Simulation summary

Experimentally, SiO2 (P42/mnm) has an optical gap of 8.75 eV (single crystal, 290 K, optical absorption threshold). Experimentally, SiO2 (hexagonal, P3121) has a band gap of 8.9 eV (direct). We ran HSE06 on SiO2 [I4/mcm] and found that its calculated E_g (direct) is 7.28 eV and its calculated band gap including spin-orbit coupling is 7.26 eV.
We ran HSE06 on Tl₄HfS₄ [P1̄] and found that its calculated E_g (direct) is 2.13 eV, its calculated band gap including spin-orbit coupling is 1.94 eV and its calculated minimum vertical band gap in the presence of SOC is 2.01 eV.
Measurements on Rb2TeBr6 (Fm-3m) find an optical gap of 2.07 eV (powder, UV-visible absorption edge). When tetragonal Rb2TeBr6 [I4/m] is calculated with HSE06, the calculated E_g (direct) is 2.86 eV, the calculated band gap including spin-orbit coupling is 2.44 eV and the calculated minimum vertical band gap in the presence of SOC is 2.74 eV.
We ran HSE06 on Li₂IrCl₆ [R3̄] and found that its calculated E_g (direct) is 1.25 eV.
We ran r²SCAN+rVV10 on C₂H₂BF₃IN [P2₁/c] and found that its calculated E_g (direct) is 3.13 eV and its calculated band gap including spin-orbit coupling is 2.83 eV.
We ran HSE06 on Ca₂Sb₂O₅ [Pnma] and found that its calculated E_g (direct) is 2.96 eV, its calculated band gap including spin-orbit coupling is 2.69 eV and its calculated minimum vertical band gap in the presence of SOC is 2.96 eV.
When Na2TiSi4O11·2H2O [P21/c] is calculated with HSE06, the calculated E_g (direct) is 5.27 eV and the calculated band gap including spin-orbit coupling is 5.26 eV.
When Cd2Ge2AsP3 [C2] is calculated with HSE06, the calculated E_g (direct) is 1.35 eV and the calculated band gap including spin-orbit coupling is 1.33 eV.
We ran r²SCAN+rVV10 on K₃Ce₂YSe₆ [C2/m] and found that its calculated E_g (direct) is 1.02 eV.
When K₃NpTi₂Se₆ [C2/m] is calculated with r²SCAN+rVV10, the calculated E_g (direct) is 0.17 eV and the calculated band gap including spin-orbit coupling is 0.00 eV.
In the lab, CsBr (Pm-3m) shows a band gap of 7.3 eV. We ran HSE06 on NaCl-type CsBr and found that its calculated E_g (direct) is 5.57 eV, its calculated band gap including spin-orbit coupling is 5.39 eV and its calculated minimum vertical band gap in the presence of SOC is 5.39 eV.
Experimentally, BaSe3 (P-421m) has a smallest direct gap of 1.7 eV (powder, optical absorption edge) and a band gap of 1.6 eV (powder, optical absorption edge). We ran HSE06 on BaSe3 [P21212] and found that its calculated E_g (direct) is 1.32 eV and its calculated band gap including spin-orbit coupling is 1.16 eV.
When CsTiSe₂ [C2/c] is calculated with HSE06, the calculated E_g (direct) is 2.04 eV.
When C₉H₆CrO₃ [P2₁/m] is calculated with HSE06, the calculated E_g (direct) is 4.24 eV and the calculated band gap including spin-orbit coupling is 4.17 eV.
When CsRb₃Se₂ [Pmc2₁] is calculated with HSE06, the calculated E_g (direct) is 2.82 eV and the calculated band gap including spin-orbit coupling is 2.77 eV.
We ran HSE06 on Ba₂IrH₅ [I4mm] and found that its calculated E_g (direct) is 0.79 eV, its calculated band gap including spin-orbit coupling is 0.79 eV and its calculated minimum vertical band gap in the presence of SOC is 0.81 eV.
We ran r²SCAN+rVV10 on C₁₄H₁₂N₂O₆Zn [C2/c] and found that its calculated E_g (direct) is 2.00 eV.
We ran HSE06 on RbLiBrCl [Cmcm] and found that its calculated E_g (direct) is 5.98 eV and its calculated band gap including spin-orbit coupling is 5.91 eV.
When Al2TeSe2 [I41md] is calculated with HSE06, the calculated E_g (direct) is 3.40 eV, the calculated band gap including spin-orbit coupling is 3.14 eV and the calculated minimum vertical band gap in the presence of SOC is 3.20 eV.
We ran HSE06 on Ba₂YBiO₆ [C2/m] and found that its calculated E_g (direct) is 3.74 eV, its calculated band gap including spin-orbit coupling is 3.79 eV and its calculated minimum vertical band gap in the presence of SOC is 3.79 eV.
We ran HSE06 on C₄H₇ClN₂Na₂O₄S [Imma] and found that its calculated E_g (direct) is 3.85 eV and its calculated band gap including spin-orbit coupling is 3.85 eV.
When SrMnS2 [Cmcm] is calculated with r2SCAN, the calculated E_g (direct) is 2.27 eV.
We ran HSE06 on C₁₃H₁₆O₄ [P2₁] and found that its calculated E_g (direct) is 5.60 eV and its calculated band gap including spin-orbit coupling is 5.53 eV.
When NbBr₂F₂ [Immm] is calculated with HSE06, the calculated E_g (direct) is 3.01 eV and the calculated band gap including spin-orbit coupling is 2.85 eV.